Formula  Symmetry  Functional  K_0 [GPa]  measured
NiCu2Al3  P4/mmm, No. 123  r2SCAN  150  -
NbS3-HP  P21/m  r²SCAN+rVV10  47  -
C8H10Ag2N6O4S  C2/c  r²SCAN+rVV10  28  -
ordered InSb0.5As0.5  P-4m2, No. 115  r²SCAN+rVV10  52  -
ordered Ta1.5Nb1.5Ir  Pmm2, No. 25  r2SCAN  247  -
La3VO6  Cmc21, No. 36  r²SCAN+U  120  -
BaAg4In2Al  R-3m, No. 166  r2SCAN  54  -
rocksalt niobium mononitride  -  r2SCAN  326  bulk modulus = 292 GPa (single crystal, from measured single-crystal elastic constants)
Ba2OTe  Cmcm, No. 63  r²SCAN+rVV10  38  -
La2AgZn4Al3  P-4m2, No. 115  r2SCAN  77  -
CrPd6Sb  P4/mmm, No. 123  r2SCAN  165  -
Ti2Ni3Pt4  C2/m, No. 12  r2SCAN  230  -
W4Cr9  R-3m, No. 166  r2SCAN  265  -
MgV2O2F6  P1, No. 1  r²SCAN+U  37  -
ordered Sr0.75Ca0.25Zn  P4/mmm, No. 123  r2SCAN  30  -
Ca3Pt4Cd8  Fm-3m, No. 225  r2SCAN  87  -
RhGeTe3  R-3, No. 148  r²SCAN+rVV10  37  -
Ca2Ir2Zn  Immm, No. 71  r2SCAN  96  -
Ba6TeS4  Cmcm, No. 63  r²SCAN+rVV10  37  -
Co2Si3P  P-4m2, No. 115  r2SCAN  178  -
Y2CuAl  P4/mmm, No. 123  r2SCAN  69  -
ZrCrAl5  P4/mmm, No. 123  r2SCAN  99  -
Ba2Pd4SnGe3  P-4m2, No. 115  r2SCAN  80  -
Ba8PdPt2Au  P2/m, No. 10  r2SCAN  22  -
HfTi6Sn4  R-3m, No. 166  r2SCAN  110  -
Y4NiMn3O12  P-1, No. 2  r²SCAN+U  184  -
SrAuZn3  I4mm  r2SCAN  64  -
La2Co2O5  Pnma, No. 62  r²SCAN+U  119  -
Y2AuSi  Amm2  r2SCAN  89  -
CaPd5Ge2  Immm, No. 71  r2SCAN  122  -
YPd2Cu2Ag  Imm2  r2SCAN  131  -
Ca5Ga2Sn  I4/mcm  r2SCAN  34  -